Q: What does r²SCAN give for an atomically thin sheet of SnGeSb4Te8 in Cm (layer number N = 1) (remark: doubtful: it includes the strain energy of another functional's geometry)?
A: The ΔHf is -0.11 eV atom⁻¹.

Task: estimate the r2SCAN+D3(BJ) result for ilmenite-type lithium metaniobate in R-3.
Answer: ΔHf -2.78 eV atom⁻¹
Experiment gives LiNbO3 (rhombohedral, R3c) a formation enthalpy of -1342 kJ/mol, or -2.782 eV/atom (powder, 298 K, oxide melt solution calorimetry with thermochemical cycle).

Q: What does SCAN give for TaW3Se8 in P-6m2 (remark: doubtful: it includes the strain energy of another functional's geometry)?
A: The ΔHf is -0.57 eV atom⁻¹.

Q: What does r²SCAN give for PtRuPd2Ni2Si3 in Amm2 (remark: doubtful: it includes the strain energy of another functional's geometry)?
A: The ΔHf is -0.57 eV atom⁻¹.

Task: estimate the PBE result for LiPt in P-6m2.
Answer: ΔHf -0.61 eV atom⁻¹

Q: What does PBE give for Sn2Ge3Se2S3 in Cm (remark: doubtful: it includes the strain energy of another functional's geometry)?
A: The ΔHf is -0.28 eV atom⁻¹.

Task: estimate the MACE-MPA-0+D3(BJ) (machine-learned potential) result for an atomically thin sheet of TiSn2S4Se2 in Cm (layer number N = 1).
Answer: ΔHf -0.64 eV atom⁻¹

Task: estimate the PBEsol result for Al2B3As5 in R3m.
Answer: ΔHf 0.04 eV atom⁻¹

Q: What does PET-MAD-S 1.6 (machine-learned potential) give for WMoC in P2_1/c?
A: The ΔHf is -0.10 eV atom⁻¹.

Task: estimate the LDA result for In2ScGaAl4O12 in P1 (remark: doubtful: it includes the strain energy of another functional's geometry).
Answer: ΔHf -2.82 eV atom⁻¹

Q: What does SevenNet-l3i5 (machine-learned potential) give for B1 zinc monoxide?
A: The ΔHf is -1.30 eV atom⁻¹.
In experiments on ZnO (P63mc), the formation enthalpy is -1.8048 eV/atom (298.15 K).

Q: What does revTPSS give for Th2SiGeO8 in I-4m2?
A: The ΔHf is -3.10 eV atom⁻¹.

Task: estimate the PBEsol result for ordered PtS0.25Se1.75 in Pm (remark: doubtful: it includes the strain energy of another functional's geometry).
Answer: ΔHf -0.39 eV atom⁻¹

Task: estimate the PET-OMAD-S (machine-learned potential) result for In2Al3P2As3 in R3m.
Answer: ΔHf -0.34 eV atom⁻¹

Task: estimate the PET-MAD-S 1.6+D3(BJ) (machine-learned potential) result for SnPtS4 in P2/m.
Answer: ΔHf -0.57 eV atom⁻¹

Q: What does revPBE give for an atomically thin sheet of LaYGeI2 in R3m (layer number N = 1) (remark: doubtful: it includes the strain energy of another functional's geometry)?
A: The ΔHf is -1.28 eV atom⁻¹.

Q: What does PBE give for ordered Sc0.75Al0.25N in R-3m?
A: The ΔHf is -1.69 eV atom⁻¹.

Task: estimate the LAK result for BaSrTiSnO6 in Pmmm (remark: doubtful: it includes the strain energy of another functional's geometry).
Answer: ΔHf -2.96 eV atom⁻¹

Task: estimate the PBEsol result for ordered WS1.5Se0.5 in Cm (remark: doubtful: it includes the strain energy of another functional's geometry).
Answer: ΔHf -0.84 eV atom⁻¹

Task: estimate the PBEsol result for GaAlSb2 in Cm.
Answer: ΔHf -0.11 eV atom⁻¹

Q: What does optB86b-vdW give for a sheet of BiSbTe3 in R3m (1 layer) (remark: doubtful: it includes the strain energy of another functional's geometry)?
A: The ΔHf is -0.10 eV atom⁻¹.

Q: What does PET-MAD-S 1.6 (machine-learned potential) give for ZnCd2F2Br4 in I4/mmm?
A: The ΔHf is -1.42 eV atom⁻¹.

Q: What does PBEsol give for L12 AuCu3?
A: The ΔHf is -0.04 eV atom⁻¹.
Experiment gives it a formation enthalpy of -29 kJ/mol (320 K).

Task: estimate the PET-MAD-S 1.6 (machine-learned potential) result for NbMoW in P-3m1.
Answer: ΔHf -0.04 eV atom⁻¹